{"formula": "MoSeTe", "sg": "P-6m2, #187", "xc": "HSE06", "theoretical energy gap [eV]": 0.74}
{"formula": "PdAgCuBi", "sg": "P3m1", "xc": "GGA-PBE", "theoretical energy gap [eV]": 0.00}
{"formula": "YAgSTe", "sg": "Pmm2, #25", "case": "-1% biaxial strain in the (001) plane", "xc": "r²SCAN", "theoretical energy gap [eV]": 0.46}
{"formula": "Cs2PdI6", "sg": "I4/mmm", "case": "-0.5% biaxial strain in the (001) plane", "xc": "HSE06@PBE", "theoretical energy gap [eV]": 0.80}
{"formula": "Li2VNbO6", "sg": "Fm-3m, #225", "xc": "HSE03", "theoretical energy gap [eV]": 1.48}
{"formula": "YPbPI2", "sg": "P-6m2, #187", "xc": "PBE0", "theoretical energy gap [eV]": 1.74}
{"formula": "Tl2CdSe2O6", "sg": "R-3m, #166", "case": "on the lattice of K2CdSe2O6", "xc": "r²SCAN", "theoretical energy gap [eV]": 3.37}
{"formula": "Cd2PI", "sg": "P3m1, #156", "case": "-1.6% biaxial strain in the (0001) plane", "xc": "rev-vdW-DF2", "theoretical energy gap [eV]": 0.00}
{"formula": "AlN", "sg": "F-43m", "case": "+1.6% uniaxial strain along [111]", "xc": "PBE0", "theoretical energy gap [eV]": 5.21, "experiment": "unstrained AlN (zincblende, F-43m): band gap = 5.34 eV"}
{"formula": "germanium selenide", "case": "2D sheet, +3% uniaxial strain along a shortest lattice vector, other dimensions held", "xc": "GGA-PBE", "theoretical energy gap [eV]": 1.00}
{"formula": "Zn2NBr", "case": "2D sheet, +2% biaxial strain in its plane", "xc": "HSE06@PBE", "theoretical energy gap [eV]": 1.77}
{"formula": "Si6CSn5", "sg": "Cm, #8", "case": "-1.2% uniaxial strain along [100]", "xc": "GGA-PBE", "theoretical energy gap [eV]": 0.00}
{"formula": "HfSeTe", "sg": "P2/m", "case": "-1.2% uniaxial strain along [100]", "xc": "PBE+D3(BJ)", "theoretical energy gap [eV]": 0.00}
{"formula": "IrCuAl6", "sg": "P-6m2, #187", "xc": "WC", "theoretical energy gap [eV]": 0.00}
{"formula": "RuRh", "sg": "C2/m", "xc": "LDA", "theoretical energy gap [eV]": 0.00}
{"formula": "KV2O5", "sg": "Pmmn, #59", "xc": "GGA-PBEsol", "theoretical energy gap [eV]": 0.22}
{"formula": "B4 magnesium oxide", "xc": "LDA", "theoretical energy gap [eV]": 3.37, "experiment": "MgO (phase not stated): band gap = 7.8 eV (bulk value, approximate)"}
{"formula": "paraelectric lithium niobate", "case": "-4.5% biaxial strain in the (0001) plane", "xc": "r²SCAN", "theoretical energy gap [eV]": 2.93, "experiment": "unstrained LiNbO3 (R3c): optical gap = 3.7 eV (298 K)"}
{"formula": "germanium disulfide", "sg": "Pa-3, #205", "case": "on the lattice of SnS2", "xc": "HSE03", "theoretical energy gap [eV]": 0.00, "experiment": "unstrained GeS2 (amorphous): optical gap = 3.15 eV"}
{"formula": "In2GaSe3", "sg": "C2/m", "case": "-4.5% biaxial strain in the (001) plane", "xc": "PBE+D3(BJ)", "theoretical energy gap [eV]": 1.04}
{"formula": "ordered Mo0.75W0.25Te2", "sg": "Imm2, #44", "xc": "rev-vdW-DF2", "theoretical energy gap [eV]": 0.73}
{"formula": "rhombohedral BiFeO3", "sg": "R3c", "case": "at 10 GPa", "xc": "GGA-PBEsol", "theoretical energy gap [eV]": 0.48}
{"formula": "Al2InGaO6", "sg": "R3, #146", "case": "at 2 GPa", "xc": "GGA-PBE", "theoretical energy gap [eV]": 3.33}
{"formula": "BeZnSeTe", "sg": "Pmm2, #25", "case": "+3.6% biaxial strain in the (100) plane, other dimensions held", "xc": "revPBE+D3(BJ)", "theoretical energy gap [eV]": 1.23}
{"formula": "NbMoAs4", "sg": "Cm", "case": "+2.4% uniaxial strain along [010], other dimensions held", "xc": "RPBE+SOC", "theoretical energy gap [eV]": 0.00}
{"formula": "Hf3Nb2C5", "sg": "R-3m, #166", "case": "at 2.5 GPa", "xc": "r²SCAN", "theoretical energy gap [eV]": 0.00}
{"formula": "ordered Mg0.5Zn0.5O", "sg": "P-4m2, #115", "case": "+1.2% biaxial strain in the (100) plane", "xc": "HSE06@PBE", "theoretical energy gap [eV]": 3.49, "experiment": "Mg0.5Zn0.5O (alloy): band gap = 4.5 eV (film, metastable solid solution)"}
{"formula": "Nb2V2CN3", "sg": "Imm2", "case": "-1.5% uniaxial strain along [001]", "xc": "r²SCAN", "theoretical energy gap [eV]": 0.00}
{"formula": "SrBaTi2O6", "sg": "P4/mmm, #123", "xc": "HSE06", "theoretical energy gap [eV]": 3.08, "experiment": "SrBaTi2O6 (alloy, Pm-3m): band gap = 3.46 eV (film, optical absorption edge)"}
{"formula": "cubic calcium titanate", "sg": "Pm-3m, #221", "xc": "GGA-PBEsol", "theoretical energy gap [eV]": 1.89, "experiment": "CaTiO3 (Pnma): band gap = 3.49 eV"}
{"formula": "CsRbHfF6", "sg": "P3m1", "xc": "GW (G0W0 from PBE)", "theoretical energy gap [eV]": 10.72}
{"formula": "Zr2VWSe8", "case": "2D sheet, +3.6% biaxial strain in its plane", "xc": "GGA-PBEsol", "remark": "not the ground state", "theoretical energy gap [eV]": 0.00}